crystal	space group	case	theory	remark	net magnetization [Bohr magnetons per atom]	expt.
MnFe₄Ni₁₁	#8	-	AM05	-	1.3	-
Li₄Cr₃NiO₈	#12	-	PBE+U	-	0.6	-
HfV₂O₆	#164	-	r²SCAN	-	0.2	-
Fe2CoNi	P2/m	-1.6% biaxial strain in the (100) plane	GGA-PBE	-	1.9	-
Ni₃Cu₄	#139	-	r²SCAN	-	0.2	-
Sr₃HfRuO₇	#107	-0.8% biaxial strain in the (001) plane	GGA-PBE	doubtful	0.2	-
LiMnNbO₄	#95	-	revPBE	-	0.7	-
Co₃PtNi₃	#160	+2% uniaxial strain along [0001]	GGA-PBE	-	1.0	-
Ba₂TiRuO₆	#12	on the lattice of Ba2PbRuO6	revTPSS	-	0.2	-
GeReS₂Se₂	#156	on the lattice of SnReS2Se2	DFT-LDA	-	0.1	-
MnTe	#194	at 6 GPa	HSEsol	-	0.0	-
bcc Co	-	-	r²SCAN	-	1.9	saturation moment per atom = 1.41 μB (bcc)
Li₂CuO₂	#71	-	revPBE	-	0.2	saturation moment per atom = 0.198 μB (single crystal, in a saturating field, 1.45 K, pulsed-field magnetization to 60 T)
VTi₂S₂Se₄	#12	on the lattice of VSn2S2Se4	GGA-PBEsol	-	0.2	-
Fe3NiN	Pm-3m	-0.75% uniaxial strain along [110]	BLYP	-	1.6	unstrained Fe3NiN (Pm-3m): saturation moment per atom = 1.44 μB
Lu₂CrGa₈	#123	-	GGA-PBE	-	0.0	-
RuIr	#221	-	GGA-PBE	-	0.6	-
MnFeCo₃Ni₃	#166	-	GGA-PBE	-	1.4	-
Ca₂FeO₃Cl	-	2D sheet	GGA-PBEsol	-	0.6	-
ZrNbTi₂O₈	#21	-	r²SCAN	-	0.1	-
W₃VS₄Se₄	#187	-	PBE+D3(BJ)	-	0.1	-
SrTi₂ZrO₆	#155	-	HSE	-	0.2	-
NiPd	#187	-	LAK	-	0.6	-
FeF₂	#136	-	LAK	-	1.3	FeF2 (amorphous): saturation moment per atom = 1.3 μB (film, approximate; saturated at high field, below 21 K, magnetization)